1. BaBiPo2Te in P21/m, no spin: r²SCAN+rVV10 volume 37.8 Å³/atom
2. Cs3 Ni2 P2 in C2/m: r²SCAN+rVV10 volume 28.0 Å³/atom
3. Ba4 Sb3 in I-43d: r²SCAN+rVV10 volume 40.7 Å³/atom
4. Ti2TaAu in Fm-3m: r²SCAN volume 16.7 Å³/atom
5. Ca1 O6 Se2 Zn1 in P2_1/c: r²SCAN volume 12.8 Å³/atom
6. LiGa2 in Imma: r²SCAN volume 17.1 Å³/atom
7. B1 O4 P1 in P-43n: r²SCAN+rVV10 volume 12.8 Å³/atom [measured: B1 O4 P1 (P3121): volume = 9.48 Å³/atom (diffraction)]
8. Ba1 Mo2 N4 in P6_322: r²SCAN volume 17.9 Å³/atom
9. Ge1 In1 Li1 Te4 in I-4: r²SCAN+rVV10 volume 33.7 Å³/atom
10. H1 Nb1 S2 in P6_3/mmc: r²SCAN+D4 volume 15.4 Å³/atom
11. Pt2 Sr2 Yb1 in P-3m1: r²SCAN volume 27.6 Å³/atom
12. InSiHS in P21/m: r²SCAN+rVV10 volume 24.2 Å³/atom
13. H2 Ta1 in P6_3mc: r²SCAN volume 7.7 Å³/atom
14. Ga12 P10 S1 Se2 in P2_1: r²SCAN volume 21.0 Å³/atom
15. As2 Pb1 Zn2 in P-3m1: r²SCAN volume 22.1 Å³/atom
16. O2 Si1 in R-3: r²SCAN volume 17.9 Å³/atom [measured: O2 Si1 (P3221): volume = 13.03 Å³/atom (diffraction)]